DFT results

## NbRuPtCu in P4mm
PBEsol results
crystal density: 13.03 g/cm^3
nearest-neighbor distance averaged over all atoms: 2.637 angstrom
length of lattice vector a: 3.204 angstrom
c-axis lattice parameter: 5.620 angstrom
⟨d⟩ from the Cu site to its 12 NNs: 2.762 angstrom

## LiCu2Si in Fm-3m
PBEsol results
crystal density: 5.854 g/cm^3
nearest-neighbor distance averaged over all atoms: 2.463 angstrom
length of lattice vector a: 5.687 angstrom
⟨d⟩ from the Si site to its 8 NNs: 2.463 angstrom
experimental value: a = 5.776 Å (diffraction)

## CdGeP2 chalcopyrite
PBEsol results
crystal density: 4.627 g/cm^3
nearest-neighbor distance averaged over all atoms: 2.387 angstrom
length of lattice vector a: 5.718 angstrom
c-axis lattice parameter: 10.84 angstrom
⟨d⟩ from the Cd site to its 4 NNs: 2.540 angstrom
experimental value: density 4.62 g/cm³ (chalcopyrite, from lattice constants), a = 5.741, c = 10.775 Å (chalcopyrite, 298 K)

## TaNbGe2 in P-6m2
r2SCAN results
crystal density: 7.951 g/cm^3
nearest-neighbor distance averaged over all atoms: 2.548 angstrom
length of lattice vector a: 4.453 angstrom
c-axis lattice parameter: 5.097 angstrom
⟨d⟩ from the Ge site to its 5 NNs: 2.562 angstrom

## CsCaH3 in Pm-3m
PBEsol results
crystal density: 3.128 g/cm^3
nearest-neighbor distance averaged over all atoms: 2.457 angstrom
length of lattice vector a: 4.537 angstrom
⟨d⟩ from the H site to its 2 NNs: 2.269 angstrom
experimental value: a = 4.617 Å (powder diffraction)

## TiNb2Ru3 in P4/mmm
r2SCAN results
crystal density: 9.719 g/cm^3
nearest-neighbor distance averaged over all atoms: 2.693 angstrom
length of lattice vector a: 3.070 angstrom
c-axis lattice parameter: 9.733 angstrom
⟨d⟩ from the Nb site to its 14 NNs: 2.912 angstrom

## LiGaSe2 in I-42d
PBEsol results
crystal density: 4.226 g/cm^3
nearest-neighbor distance averaged over all atoms: 2.441 angstrom
length of lattice vector a: 5.848 angstrom
c-axis lattice parameter: 10.78 angstrom
⟨d⟩ from the Li site to its 4 NNs: 2.526 angstrom
experimental value: a = 5.863, c = 10.732 Å (single crystal, 296 K, single-crystal X-ray diffraction); LiGaSe2 (Pna21): density 4.24 g/cm³ (single crystal, calculated from X-ray cell)

## Hf2MoC2N in I4mm
PBEsol results
crystal density: 12.10 g/cm^3
nearest-neighbor distance averaged over all atoms: 2.215 angstrom
length of lattice vector a: 3.151 angstrom
c-axis lattice parameter: 13.58 angstrom
⟨d⟩ from the Mo site to its 6 NNs: 2.242 angstrom

## Cd3Se2Te in P-3m1
PBEsol results
crystal density: 7.213 g/cm^3
nearest-neighbor distance averaged over all atoms: 2.851 angstrom
length of lattice vector a: 4.045 angstrom
c-axis lattice parameter: 10.12 angstrom
⟨d⟩ from the Cd site to its 6 NNs: 2.882 angstrom

## AlBAs2 in P-4m2
PBEsol results
crystal density: 4.319 g/cm^3
nearest-neighbor distance averaged over all atoms: 2.216 angstrom
length of lattice vector a: 3.647 angstrom
c-axis lattice parameter: 5.423 angstrom
⟨d⟩ from the As site to its 4 NNs: 2.279 angstrom

## HfZr2CN2 in P-3m1
PBEsol results
crystal density: 9.240 g/cm^3
nearest-neighbor distance averaged over all atoms: 2.262 angstrom
length of lattice vector a: 3.241 angstrom
c-axis lattice parameter: 7.921 angstrom
⟨d⟩ from the Zr site to its 6 NNs: 2.315 angstrom

## HfTi2N3 in P-3m1
PBEsol results
crystal density: 8.724 g/cm^3
nearest-neighbor distance averaged over all atoms: 2.143 angstrom
length of lattice vector a: 3.059 angstrom
c-axis lattice parameter: 7.429 angstrom
⟨d⟩ from the Ti site to its 6 NNs: 2.133 angstrom

## AlB2-type TiB2 in P6/mmm
PBEsol results
crystal density: 4.594 g/cm^3
nearest-neighbor distance averaged over all atoms: 1.948 angstrom
length of lattice vector a: 3.017 angstrom
c-axis lattice parameter: 3.185 angstrom
⟨d⟩ from the Ti site to its 12 NNs: 2.360 angstrom
experimental value: density 4.5 g/cm³ (hexagonal, hP3), a = 3.028 Å (hexagonal)

## RuRh2Al3 in P-3m1
PBEsol results
crystal density: 8.202 g/cm^3
nearest-neighbor distance averaged over all atoms: 2.567 angstrom
length of lattice vector a: 4.200 angstrom
c-axis lattice parameter: 5.141 angstrom
average bond length from Ru to its 8 closest atoms: 2.567 angstrom
average bond length from Rh to its 8 closest atoms: 2.573 angstrom

## cubic SrF2 in Fm-3m
PBEsol results
crystal density: 4.356 g/cm^3
nearest-neighbor distance averaged over all atoms: 2.496 angstrom
length of lattice vector a: 5.765 angstrom
⟨d⟩ from the Sr site to its 8 NNs: 2.496 angstrom
experimental value: density 4.24 g/cm³ (theoretical full density), a = 5.78 Å

## Ag2S in Pn-3m
r2SCAN results
crystal density: 5.269 g/cm^3
nearest-neighbor distance averaged over all atoms: 2.332 angstrom
length of lattice vector a: 5.385 angstrom
⟨d⟩ from the Ag site to its 2 NNs: 2.332 angstrom
experimental value: Ag2S (acanthite, P21/c): density 7.3 g/cm³ (specific gravity)

## rock-salt HfC in Fm-3m, +1% biaxial strain in the (110) plane
PBEsol results
crystal density: 12.75 g/cm^3
nearest-neighbor distance averaged over all atoms: 2.310 angstrom
minimum first-shell coordination distance d_min of C: 2.310 angstrom
distance from C to its farthest first-shell neighbor: 2.327 angstrom
lattice strain perpendicular to the (110) planes: -0.485 %
experimental value: unstrained HfC (cubic, Fm-3m): density 12.76 g/cm³ (theoretical (fully dense))

## YSi2 in R-3m
PBEsol results
crystal density: 3.937 g/cm^3
nearest-neighbor distance averaged over all atoms: 2.577 angstrom
length of lattice vector a: 3.746 angstrom
c-axis lattice parameter: 15.11 angstrom
⟨d⟩ from the Y site to its 8 NNs: 2.970 angstrom
experimental value: YSi2 (phase not stated): density 4.39 g/cm³

## Na2PbO2 in I4/mmm
PBEsol results
crystal density: 5.934 g/cm^3
nearest-neighbor distance averaged over all atoms: 2.247 angstrom
length of lattice vector a: 3.357 angstrom
c-axis lattice parameter: 14.16 angstrom
⟨d⟩ from the Pb site to its 2 NNs: 2.149 angstrom

## Na2LiSb in P63mc
PBEsol results
crystal density: 2.805 g/cm^3
nearest-neighbor distance averaged over all atoms: 2.916 angstrom
length of lattice vector a: 5.198 angstrom
c-axis lattice parameter: 8.840 angstrom
average bond length from Na to its 9 closest atoms: 3.259 angstrom
average bond length from Li to its 9 closest atoms: 3.206 angstrom

## 3C-SiC, +0.8% uniaxial strain along [110]
PBEsol results
crystal density: 3.186 g/cm^3
nearest-neighbor distance averaged over all atoms: 1.890 angstrom
minimum first-shell coordination distance d_min of Si: 1.890 angstrom
distance from Si to its farthest first-shell neighbor: 1.896 angstrom
average transverse strain: -0.129 %
experimental value: unstrained SiC (cubic, F-43m): density 3.2 g/cm³ (298 K)

## hcp Zn
r2SCAN results
crystal density: 7.416 g/cm^3
nearest-neighbor distance averaged over all atoms: 2.591 angstrom
length of lattice vector a: 2.591 angstrom
c-axis lattice parameter: 5.035 angstrom
⟨d⟩ from the Zn site to its 12 NNs: 2.760 angstrom
experimental value: density 7.12 g/cm³ (hcp, 293 K), a = 2.664, c = 4.946 Å (hexagonal)

## AlNi in R-3m
PBEsol results
crystal density: 5.829 g/cm^3
nearest-neighbor distance averaged over all atoms: 2.482 angstrom
length of lattice vector a: 2.702 angstrom
c-axis lattice parameter: 11.59 angstrom
⟨d⟩ from the Ni site to its 12 NNs: 2.592 angstrom
experimental value: AlNi (Pm-3m): density 5.86 g/cm³

## TaAu in Pm-3m
PBEsol results
crystal density: 18.03 g/cm^3
nearest-neighbor distance averaged over all atoms: 2.827 angstrom
average bond length from Ta to its 8 closest atoms: 2.827 angstrom
average bond length from Au to its 8 closest atoms: 2.827 angstrom